r²SCAN+D3(BJ) run on Rb6H4ClF in C2/m (remark: doubtful) finished: hole conductivity effective mass (directional harmonic mean) = 3.003 m_0
DD-PBE0 run on Sr4TaSbN2O6 in Amm2 finished: onset energy of strong light absorption (abs. coeff. 10/μm) = 5.331 eV, power reflection coefficient at 589 nm = 11.61 %, real refractive index (589 nm) = 2.034, extinction coefficient k at 589 nm = 0.000, real refractive index (193 nm) = 2.605, extinction coefficient k at 193 nm = 0.804
PBEsol run on Ca2HgO3 in P-3m1 finished: lowest q = 0 optical phonon frequency ν_opt (minus sign if imaginary) = 77.77 1/cm, one-third of the trace of the high-frequency dielectric tensor = 5.338, long-wavelength index of refraction (isotropic average) = 2.311
HSE06 run on Lu2Ru2O7 in Fd-3m finished: net spin moment = 0.4 Bohr magnetons per atom
LDA run on Na2AgPS4 in I-4 finished: E_f = -0.8 eV/atom
r2SCAN run on disodium hexafluoroiridate in P-31m, +1% biaxial strain in the (0001) plane, other dimensions held finished: computed band-gap energy = 0.5 eV
optB88-vdW run on TaFe2 in Fd-3m finished: volume per atom = 13 Å³/atom
r2SCAN run on zirconium orthogermanate in I-4m2 finished: VRH shear modulus G = 58.99 GPa, VRH Young's modulus = 160.3 GPa, C11 = 317.5 GPa, C12 = 109.3 GPa, C13 = 143.8 GPa
CHGNet 0.3.0 (machine-learned potential) run on Ba3Fe2CuO8 in Pmmm finished: lowest q = 0 optical phonon frequency ν_opt (minus sign if imaginary) = -100.9 1/cm
CHGNet 0.3.0 (machine-learned potential) run on RuMo3 in P2_1/m, at 12 GPa (remark: doubtful: it relaxed to a cell whose proportions differ from the given one's by over 8%) finished: volume per atom = 15 Å³/atom
optB88-vdW run on Ta3PdPt2 in P4/mmm (remark: doubtful: it includes the strain energy of another functional's geometry) finished: E_f = -0.5 eV/atom
r2SCAN run on Hg2Ga3AlIn2 in Immm finished: computed band-gap energy = 0.0 eV
HSE06 run on Be4Mg2SeTe5 in Cm, at 1 GPa finished: computed Eg (direct) = 2.972 eV
Stillinger-Weber (force field) run on Zn3STe2 in C222, P2 order (remark: doubtful: it relaxed to a cell whose proportions differ from the given one's by over 8%) finished: relative energy vs. C222 ordering = -0.001 meV atom⁻¹
r2SCAN run on In2AlN2As in P3m1 (remark: doubtful) finished: power reflection coefficient at 589 nm = 41.51 %, real refractive index (589 nm) = 2.226, real refractive index (193 nm) = 1.329
MACE-MPA-0 (machine-learned potential) run on MgIr2O6 in P4_2/mnm finished: VRH shear modulus G = 65.63 GPa, VRH Young's modulus = 176.2 GPa, C11 = 210.6 GPa, C12 = 174.1 GPa, C13 = 142.3 GPa, C33 = 365.2 GPa
EAM (force field) run on FeCo3Pd in P-1, +1% uniaxial strain along [010] finished: volume per atom = 12 Å³/atom
r2SCAN run on silver(I) dicyanamide in Pnma, -2.4% biaxial strain in the (100) plane (remark: doubtful) finished: electron band mass = 0.68 m_0
r2SCAN run on Ti2W7 in P-3m1, +1.2% uniaxial strain along [1-100] finished: volume per atom = 16 Å³/atom
r2SCAN run on AuCu2GaS4 in I-42m, -2% biaxial strain in the (001) plane finished: strain along the (001) plane normal = 3.006 %
r²SCAN+D3(BJ) run on 4H-gallium monoselenide, +1.2% shear strain between [11-20] and [0001] finished: hole conductivity effective mass (directional harmonic mean) = 0.309 m_0, strain energy = 0.128 meV atom⁻¹, σ_shear = 0.133 GPa [experiment: GaSe (P63mc): hole mass 1.17 m_e (film, 3 layers, in the basal plane, room-temperature ARPES)]
PET-OMat-S (machine-learned potential) run on Ga4Al3N3As4 in Imm2, +2% biaxial strain in the (010) plane finished: strain energy = 7.501 meV atom⁻¹, mean in-plane normal stress in the tension-positive convention = 3.369 GPa
PBEsol run on TaRh2 in Pnma finished: electronic density of states near the Fermi level (within about 0.4 eV) = 0.614 states/eV per atom
SevenNet-l3i5 (machine-learned potential) run on MoPtGa in Cmmm finished: volume per atom = 15 Å³/atom